Computed values

Nb5TaN6 (P-62m), (0001) biaxial strain, ε = +0.8%
functional: r²SCAN
density of states within about 0.4 eV of the Fermi level: 0.185 states/eV per atom

Ge2BiSb3Te8 (R3m), (0001) biaxial strain, ε = +1%
functional: GGA-PBE
density of states within about 0.4 eV of the Fermi level: 0.427 states/eV per atom
energy relative to the unstrained cell: 1.294 meV/atom
mean in-plane stress, positive in tension: 0.632 GPa

AlW3C2 (P6_3/mmc), (0001) biaxial strain, ε = +1.5%
functional: DFT-LDA
density of states within about 0.4 eV of the Fermi level: 0.604 states/eV per atom
mean in-plane stress, positive in tension: 6.575 GPa

Ga2In4As3Sb3 (Amm2), 6 GPa
functional: r2SCAN+D3(BJ)
density of states within about 0.4 eV of the Fermi level: 0.275 states/eV per atom

Mo3ZrTe8 (Pm), -1.2% [001] uniaxial strain
functional: vdW-DF-C09
density of states within about 0.4 eV of the Fermi level: 0.525 states/eV per atom

Hf2Si6C5Ge3 (P3m1)
functional: GGA-PBE
remark: doubtful: the average over energy may be far from the value at the Fermi level itself, and can even change the other way
density of states within about 0.4 eV of the Fermi level: 0.240 states/eV per atom

Re2Pt2SeTe7 (P3m1)
functional: LAK
density of states within about 0.4 eV of the Fermi level: 0.529 states/eV per atom

ScMn6Ge6 (P6/mmm)
functional: GGA-PBE
density of states within about 0.4 eV of the Fermi level: 0.536 states/eV per atom
spin polarisation near the Fermi level: 6.27 %
largest spin moment on one atom: 2.078 μB
measured: ordered moment 2.12 μB (for Mn, at 1.5 K, by neutron diffraction, on a powder)

VWO4 (P2_1/c)
functional: GGA-PBE
density of states within about 0.4 eV of the Fermi level: 0.554 states/eV per atom
spin polarisation near the Fermi level: 27.16 %
largest spin moment on one atom: 1.812 μB

Co5Fe6V (Cmmm), applied [100]–[010] shear of +2.25%
functional: revPBE
remark: doubtful
density of states within about 0.4 eV of the Fermi level: 0.767 states/eV per atom
spin polarisation near the Fermi level: -42.97 %
largest spin moment on one atom: 2.827 μB

Fe2Mo (P63/mmc), +2% biaxial strain in the (10-10) plane
functional: GGA-PBEsol
remark: doubtful
density of states within about 0.4 eV of the Fermi level: 1.211 states/eV per atom
spin polarisation near the Fermi level: 9.83 %
largest spin moment on one atom: 1.191 μB
energy relative to the unstrained cell: 13.43 meV/atom
mean in-plane stress, positive in tension: 9.128 GPa

SnHgMn2 (Pmmm)
functional: GGA-PBEsol
density of states within about 0.4 eV of the Fermi level: 0.683 states/eV per atom
largest spin moment on one atom: 3.434 μB

Nb4SSe7 (Pm)
functional: r2SCAN+rVV10
remark: doubtful
density of states within about 0.4 eV of the Fermi level: 0.656 states/eV per atom

Li2Pd3SC8 (R-3m), on the lattice of Li2Pd3SO8
functional: GGA-PBE
density of states within about 0.4 eV of the Fermi level: 0.621 states/eV per atom

Pt8GeSi7 (Pm), (010) biaxial strain, ε = -0.75%
functional: GGA-PBEsol
density of states within about 0.4 eV of the Fermi level: 0.243 states/eV per atom
energy relative to the unstrained cell: 1.321 meV/atom
mean in-plane stress, positive in tension: -1.605 GPa

Al12CuAgPt2 (P3m1), 20 GPa
functional: rev-vdW-DF2
density of states within about 0.4 eV of the Fermi level: 0.315 states/eV per atom

Pb3Si4Ge7 (Cm)
functional: GGA-PBE
density of states within about 0.4 eV of the Fermi level: 0.121 states/eV per atom

IrIn6Si2O8 (Fm-3m), on the lattice of IrIn6Ge2O8
functional: GGA-PBE
remark: doubtful
density of states within about 0.4 eV of the Fermi level: 0.139 states/eV per atom

HfZrTi2W8 (P3m1), -1.2% biaxial strain in the (0001) plane
functional: GGA-PBE
density of states within about 0.4 eV of the Fermi level: 0.592 states/eV per atom
energy relative to the unstrained cell: 6.064 meV/atom
mean in-plane stress, positive in tension: -4.557 GPa

TaWSe2Te2 (P3m1)
functional: GGA-PBE
density of states within about 0.4 eV of the Fermi level: 0.417 states/eV per atom

WTa4N4Cl4 (P3m1), 2 GPa
functional: rev-vdW-DF2
density of states within about 0.4 eV of the Fermi level: 0.525 states/eV per atom

IrMoSiGe (Pmm2), 9 GPa
functional: WC
density of states within about 0.4 eV of the Fermi level: 0.514 states/eV per atom

Ga4Ti5 (P6_3/mcm)
functional: LDA (VWN)
density of states within about 0.4 eV of the Fermi level: 1.096 states/eV per atom

Si2CGe (Cm), -2.4% biaxial strain in the (010) plane
functional: GFN1-xTB (tight binding)
density of states within about 0.4 eV of the Fermi level: 0.123 states/eV per atom

CuRh (Cm)
functional: r²SCAN
density of states within about 0.4 eV of the Fermi level: 0.987 states/eV per atom

ZrHfGe2S8 (Immm)
functional: GGA-PBEsol
density of states within about 0.4 eV of the Fermi level: 0.233 states/eV per atom

NiIrCo2As2 (P-62m), (0001) biaxial strain, ε = -2%
functional: GGA-PBE
remark: doubtful
density of states within about 0.4 eV of the Fermi level: 0.912 states/eV per atom
spin polarisation near the Fermi level: -50.89 %

Co9NbTaTi (P4mm), (001) biaxial strain, ε = -2%
functional: GGA-PBE
density of states within about 0.4 eV of the Fermi level: 1.165 states/eV per atom
energy relative to the unstrained cell: 11.65 meV/atom
mean in-plane stress, positive in tension: -7.832 GPa

Ta2Al3N3O4 (I-4m2)
functional: GGA-PBEsol
density of states within about 0.4 eV of the Fermi level: 0.110 states/eV per atom

NbMoW2S8 (P3m1), 4 GPa
functional: DFT-LDA
density of states within about 0.4 eV of the Fermi level: 0.190 states/eV per atom

Hf2Si4C3Ge3 (P3m1)
functional: GGA-PBEsol
density of states within about 0.4 eV of the Fermi level: 0.138 states/eV per atom

W2MoNbS4Se4 (P-6m2)
functional: DFT-LDA
density of states within about 0.4 eV of the Fermi level: 0.220 states/eV per atom